First-principles data

Within DFT (r2SCAN), RbCo5In6 in P6/mmm is found to have an average volume per atom of 20 A^3/atom. NiFeB₂ in Pmmn, orthorhombic was studied in DFT (r2SCAN), where its average volume per atom equals 8 A^3/atom. Within DFT (r2SCAN), Ca5Te3O14 in Cmce is found to have an average volume per atom of 13 A^3/atom. SrNiRuO6 in P312 was studied in r²SCAN+U, where its average volume per atom equals 13 A^3/atom. Within DFT (PBE), CrLaCaO₄ in Aem2, orthorhombic is found to have an average volume per atom of 13 A^3/atom. Within DFT (PBE), MoCrHg₂F₆ in I4/mmm, tetragonal is found to have an average volume per atom of 28 A^3/atom. Within DFT (r2SCAN), MoTi₄SiB₂ in I4/mcm, tetragonal is found to have an average volume per atom of 13 A^3/atom. Within DFT (r2SCAN), ScTi2ZnAl6 in Cmmm is found to have an average volume per atom of 16 A^3/atom. Pd₂Li₉O₄F₅ in Immm, orthorhombic was studied in r²SCAN+rVV10, where its average volume per atom equals 9 A^3/atom. LaTe₂S in Cmcm, orthorhombic was studied in optB86b-vdW, where its average volume per atom equals 28 A^3/atom. Within DFT (PBE), ZnLaSi in P6₃/mmc, hexagonal is found to have an average volume per atom of 23 A^3/atom. Within DFT (r2SCAN), CeBC in C2/m is found to have an average volume per atom of 14 A^3/atom. Measurements on InY (Pm-3m) find a volume of 27.65 Å³/atom (diffraction). Within DFT (r2SCAN), InY in P4/mmm, tetragonal is found to have an average volume per atom of 26 A^3/atom. Sr2CuMnO6 in Fm-3m was studied in DFT (r2SCAN), where its average volume per atom equals 11 A^3/atom. Measurements on CeReB4 (Pbam) find a volume of 10.56 Å³/atom (diffraction). CeReB4 in Pbam was studied in DFT (r2SCAN), where its average volume per atom equals 11 A^3/atom. FeCuSeS in P2, monoclinic was studied in DFT (r2SCAN), where its average volume per atom equals 20 A^3/atom. Be₂SO₄F₂ in I-42m, tetragonal was studied in DFT (r2SCAN), where its average volume per atom equals 15 A^3/atom. AgSe₂Cl₆ in P-1, triclinic was studied in r²SCAN+rVV10, where its average volume per atom equals 27 A^3/atom. Experiment gives Tl4HfS4 (P-1) a volume of 26.25 Å³/atom (296 K, diffraction). Within DFT (PBE), Tl4HfS4 in I41/a is found to have an average volume per atom of 34 A^3/atom. Nb₃Sr₂KO₁₀ in Amm2, orthorhombic was studied in DFT (r2SCAN), where its average volume per atom equals 14 A^3/atom. NbBiSe₂Br₅ in F222, orthorhombic was studied in r²SCAN+D4, where its average volume per atom equals 41 A^3/atom. VNbTl₂O₆ in Imm2, orthorhombic was studied in DFT (r2SCAN), where its average volume per atom equals 14 A^3/atom. As measured, CdTe (F-43m) has a volume of 34.01 Å³/atom (diffraction). CdTe in P4/nmm, tetragonal was studied in DFT (PBE), where its average volume per atom equals 36 A^3/atom. Within hybrid DFT (HSE06), SrBaSF₂ in P3m1, trigonal is found to have an average volume per atom of 23 A^3/atom. Within HSEsol, HgRbAs in P6₃/mmc, hexagonal is found to have an average volume per atom of 31 A^3/atom. Experimentally, AlF3 (R32) has a volume of 10.86 Å³/atom (diffraction). AlF3 in R32 was studied in DFT (r2SCAN), where its average volume per atom equals 11 A^3/atom. AlNi₂NaO₆ in C2/m, monoclinic was studied in r²SCAN+rVV10, where its average volume per atom equals 11 A^3/atom. MoLiKO₄ in P6₃, hexagonal was studied in DFT (r2SCAN), where its average volume per atom equals 17 A^3/atom. Within DFT (r2SCAN), BiLiO₃ in R3c, rhombohedral is found to have an average volume per atom of 12 A^3/atom. Within r²SCAN+U, MoK₂Br₄ in P4/mmm, tetragonal is found to have an average volume per atom of 35 A^3/atom. Within r²SCAN+rVV10, Hg₃PtRb in P6₃/mmc, hexagonal is found to have an average volume per atom of 26 A^3/atom. PbRaBr₄ in R-3m, rhombohedral was studied in DFT (r2SCAN), where its average volume per atom equals 37 A^3/atom.